C9H20Br4ClN (I-4): calculated and measured properties

### Volume
| source | value | notes |
|---|---|---|
| r2SCAN+rVV10 | 10.88 Å³/atom | calculated |
| measured | 11.22 Å³/atom | 123 K, diffraction |